Simulation summary

formula  space group  functional  V/N [Å^3/atom]  lab value
Nb-Ni-Be compound Nb2Ni2Be15  R-3m  r²SCAN  9.1  -
LaCuGa3  I4mm  GGA-PBE  19.6  volume = 19.17 Å³/atom (293 K, diffraction)
Sb2Te2S  R-3m  r2SCAN+rVV10  30.0  -
Hg3AsS4Cl  R3m  r2SCAN+rVV10  26.3  -
RbICl4  I4/mcm  r2SCAN+rVV10  31.6  -
K2OsTaO6 (potassium osmium tantalum oxide)  R-3m  r2SCAN+rVV10  12.1  -
Cs3MnI5 (cesium manganese iodide)  I4/mcm  r2SCAN+rVV10  46.1  -
LiMgAlAs2 (lithium magnesium aluminum arsenide)  P3m1  GGA-PBE  19.7  -
Li-Sm-Tl compound Li2SmTl4  Pmma  r²SCAN  23.8  -
CuMnBr4 (copper manganese bromide)  I-4  r2SCAN+U+rVV10  28.9  -
K-Ba-Pb compound KBaPb6  P-6m2  r2SCAN+rVV10  33.3  -
Cd2Os2O7  Fd-3m  HSE  12.0  -
RbMgIBr2  P4/mbm  r²SCAN  32.7  -
Ni2TeO6  P312  r2SCAN+U  10.3  -
MnCoB4 (manganese cobalt boride)  Pmn2_1  r2SCAN+rVV10  7.2  -
MnCo6Sb (manganese cobalt antimonide)  P-6m2  r²SCAN  12.3  -
La-Ni-Sn compound La2Ni11Sn6  R-3m  r²SCAN  16.3  -
Cr2VO4(AsO4)  Amm2  r²SCAN  11.3  -
beryllium dichloride (BeCl2)  I-43m  r2SCAN0  25.9  BeCl2 (Ibam): volume = 22.58 Å³/atom (diffraction)
CsK2As7 (cesium potassium arsenide)  R3  r²SCAN  36.7  -
TlCuThTeSe2  Cmcm  HSE  30.8  -
2H-niobium(IV) selenide  -  vdW-DF-cx  21.6  volume = 21.44 Å³/atom (diffraction)
Tb3HO4  P-6m2  r²SCAN  13.5  -
NaMnP (sodium manganese phosphide)  Pnma  r2SCAN+rVV10  17.6  -
Eu3Cu2P2N  R-3m  r²SCAN  18.8  -
Ti-V compound Ti2V  P6_3/mmc  GGA-PBEsol  15.3  -
Li5CuBeO3(O2)4  Cm  GGA-PBE  9.3  -
LiAs5O12  P2_1/m  GGA-PBEsol  10.6  -
LiCu3I4 (lithium copper iodide)  P-43m  r2SCAN+rVV10  26.7  -
SmRh2  Fd-3m  GGA-PBE  18.4  volume = 17.86 Å³/atom (diffraction)
IrI2Cl  C2/m  r2SCAN+rVV10  29.9  -
Gd-Au compound GdAu2  P6/mmm  r²SCAN  22.0  -